First-principles data

| Compound | Symmetry | Theory | Result | observed |
|---|---|---|---|---|
| Na2FeTeO6 | R3 | r2SCAN+U | basal-plane hole effective mass 3.9 m_0 | - |
| C12H8N2O4S3 | P21212 | r2SCAN+rVV10 | volume 11.1 Å3/atom | - |
| HfGeBr6 | C2/m | r2SCAN+rVV10 | conduction-band effective mass 0.80 m_0 | - |
| Mn3Pd2Pt3 | Cmmm | r2SCAN | volume 14.8 Å3/atom | - |
| C13H10N4O4 | P-1 | r2SCAN+rVV10 | effective electron mass at 12° to the [101] direction 1.2 m_0; effective electron mass at 14° to the [1−1−1] direction 8.2 m_0; effective electron mass at 16° to the [11−1] direction 15 m_0 | - |
| Cu2MnTe2 | F-43m | r2SCAN | mean Bader basin volume V_Bader of Cu 15.3 Å³; mean Bader basin volume V_Bader of Mn 13.4 Å³; mean Bader basin volume V_Bader of Te 32.5 Å³ | - |
| Sr6Ga2Bi | Immm | r2SCAN | plasma frequency 1.58 eV; root-mean-square Fermi velocity 2.95 ×10⁵ m/s; ρλ 67.1 ×10⁻¹⁶ Ω m²; minimum plasma energy ħω_p 1.18 eV; largest intraband plasma frequency 2.16 eV; electrical resistivity times electron mean free path (ρ·λ) for transport along the best axis 43.1 ×10⁻¹⁶ Ω m² | - |
| Cs2FeMoS4 | Fddd | r2SCAN+rVV10 | volume 29.4 Å3/atom | - |
| Cu2C2N3H2Cl2 | Imma | r2SCAN | volume 13.2 Å3/atom | volume = 13.24 Å³/atom (293 K, diffraction) |
| Ca5LaMg4 | P4/mmm | r2SCAN | average Ca Bader charge 1.16 e; average La Bader charge -0.68 e; average Mg Bader charge -1.28 e | - |
| Li2PHSe4 | Pmn21 | r2SCAN + spin-orbit coupling | r2SCAN+SOC band gap 1.67 eV | - |
| Na2BSO4F3 | P-1 | r2SCAN | 24 component of the elastic stiffness tensor in Voigt notation -0.8 GPa; 25 component of the elastic stiffness tensor in Voigt notation 1.2 GPa; 26 component of the elastic stiffness tensor in Voigt notation 2.5 GPa; 34 component of the elastic stiffness tensor in Voigt notation -3.7 GPa; 35 component of the elastic stiffness tensor in Voigt notation 15.5 GPa; 36 component of the elastic stiffness tensor in Voigt notation -3.6 GPa | - |
| Ba2AgPuO6 | I4/m | r2SCAN shifted to the HSE06 gap | computed onset–gap separation (E_onset − E_gap) 0.01 eV; energy at which direct absorption first reaches 10 per micrometre 2.53 eV; absorption coefficient at 589 nm from direct transitions 0.00 per μm; ideal solar cell efficiency η (thickness L = 0.5 μm, direct absorption) 17.9 % | - |
| BaB4O6F2 | Cc | r2SCAN | energy offset between the first and second valence bands 0.00 eV | - |
| BaLaMnSe4 | Cmcm | r2SCAN+rVV10 | Fermi-level DOS projected onto Ba 5d orbitals (per eV per Ba atom) 0.034; Fermi-level DOS projected onto La 5d orbitals (per eV per La atom) 0.025; Fermi-level DOS projected onto La 4f orbitals (per eV per La atom) 0.013; Fermi-level DOS projected onto Mn 3d orbitals (per eV per Mn atom) 0.24; Fermi-level DOS projected onto Se 4p orbitals (per eV per Se atom) 0.17 | - |
| Ca3V10O25 | P1 | r2SCAN+U | volume 12.6 Å3/atom | - |